{"formula": "AlGa2Ni2", "sg": "P-3m1", "xc": "r2SCAN", "ħω_p [eV]": 5.6, "root-mean-square Fermi velocity [×10⁶ m/s]": 0.80, "logarithmic average phonon frequency ω_log [meV]": 21, "ħω̄_2 [meV]": 24, "λ⟨ω²⟩ [meV²]": 99, "median phonon energy weighted by α²F(ω)/ω [meV]": 22}
{"formula": "NiTiY", "sg": "P4/nmm", "xc": "r2SCAN", "Drude plasma frequency in the a direction [eV]": 3.5, "Drude plasma energy ħω_p in the c direction [eV]": 3.0}
{"formula": "A15 V3Sb", "sg": "Pm-3n", "xc": "PBEsol + SOC", "ħω_p [eV]": 2.0, "root-mean-square Fermi velocity [×10⁶ m/s]": 0.22, "N(E_F) for both spins [per eV per atom]": 0.45, "electron–phonon coupling constant λ": 0.37, "λ_tr": 0.36, "phonon energy at which the cumulative transport electron-phonon coupling reaches half its total [meV]": 29}
{"formula": "NiAs-type PtSb", "sg": "P63/mmc", "xc": "PBEsol + SOC", "ħω_p [eV]": 6.1, "root-mean-square Fermi velocity [×10⁶ m/s]": 0.78, "logarithmic average phonon frequency ω_log [meV]": 8.2, "ħω̄_2 [meV]": 10, "λ⟨ω²⟩ [meV²]": 66, "median phonon energy weighted by α²F(ω)/ω [meV]": 7.1}
{"formula": "Lu3SnC", "sg": "Pm-3m", "xc": "r2SCAN", "ħω_p [eV]": 3.4, "root-mean-square Fermi velocity [×10⁶ m/s]": 0.48, "logarithmic average phonon frequency ω_log [meV]": 14, "ħω̄_2 [meV]": 24, "λ⟨ω²⟩ [meV²]": 160, "median phonon energy weighted by α²F(ω)/ω [meV]": 13}
{"formula": "In3Ir2Y3", "sg": "P-62m", "xc": "r2SCAN", "ħω_p [eV]": 3.9, "root-mean-square Fermi velocity [×10⁶ m/s]": 0.48, "logarithmic average phonon frequency ω_log [meV]": 8.4, "ħω̄_2 [meV]": 11, "λ⟨ω²⟩ [meV²]": 79, "median phonon energy weighted by α²F(ω)/ω [meV]": 9.0}
{"formula": "Cd2Au4Sr", "sg": "I4/mmm", "xc": "PBEsol + SOC", "ħω_p [eV]": 4.8, "root-mean-square Fermi velocity [×10⁶ m/s]": 0.85, "logarithmic average phonon frequency ω_log [meV]": 8.2, "ħω̄_2 [meV]": 9.9, "λ⟨ω²⟩ [meV²]": 24, "median phonon energy weighted by α²F(ω)/ω [meV]": 7.6}
{"formula": "GaPdSc", "sg": "Pnma", "xc": "r2SCAN", "ħω_p [eV]": 4.7, "root-mean-square Fermi velocity [×10⁶ m/s]": 0.56, "logarithmic average phonon frequency ω_log [meV]": 8.2, "ħω̄_2 [meV]": 13, "λ⟨ω²⟩ [meV²]": 110, "median phonon energy weighted by α²F(ω)/ω [meV]": 7.5}
{"formula": "Y8Si11", "sg": "Imm2", "xc": "r2SCAN", "Drude plasma frequency in the a direction [eV]": 2.4, "ω_p (E ∥ b) [eV]": 3.4, "Drude plasma energy ħω_p in the c direction [eV]": 1.9}
{"formula": "InTe", "sg": "Fm-3m", "xc": "r2SCAN", "ħω_p [eV]": 6.6, "root-mean-square Fermi velocity [×10⁶ m/s]": 1.08, "N(E_F) for both spins [per eV per atom]": 0.44, "electron–phonon coupling constant λ": 0.79, "λ_tr": 0.91, "phonon energy at which the cumulative transport electron-phonon coupling reaches half its total [meV]": 9.2, "measured": "electron–phonon coupling constant = 0.63 (cubic rocksalt, by McMillan's formula, specific heat with McMillan formula)"}
{"formula": "MnP-type nickel monosilicide", "sg": "Pnma", "xc": "r2SCAN", "ħω_p [eV]": 5.4, "root-mean-square Fermi velocity [×10⁶ m/s]": 0.74, "N(E_F) for both spins [per eV per atom]": 0.25, "electron–phonon coupling constant λ": 0.23, "λ_tr": 0.26, "phonon energy at which the cumulative transport electron-phonon coupling reaches half its total [meV]": 23, "measured": "plasma energy = 3.8 eV (Drude fit to optical constants)"}
{"formula": "3R-calcium digermanide", "sg": "R-3m", "xc": "r2SCAN", "Drude plasma frequency in the a direction [eV]": 1.6, "Drude plasma energy ħω_p in the c direction [eV]": 2.3}